DFT results

marcasite ruthenium diphosphide, biaxial ε∥ = -1.5%, (100) plane
functional: PBEsol
remark: without LO-TO splitting
highest Γ-point phonon frequency: 523 cm⁻¹

tetragonal perovskite barium titanate, biaxial ε∥ = +1.5%, (001) plane
functional: PET-OMAD-S (machine-learned potential)
remark: without LO-TO splitting
highest Γ-point phonon frequency: 495 cm⁻¹
lab value: unstrained BaTiO3 (P4mm): highest zone-centre phonon = 515 cm⁻¹ (single crystal, Raman)

C3Si [P-4m2], -1% biaxial strain in the (001) plane
functional: PBEsol
remark: without LO-TO splitting
highest Γ-point phonon frequency: 1067 cm⁻¹

cubic TiW [Pm-3m, #221]
functional: PBEsol
remark: without LO-TO splitting
highest Γ-point phonon frequency: 249 cm⁻¹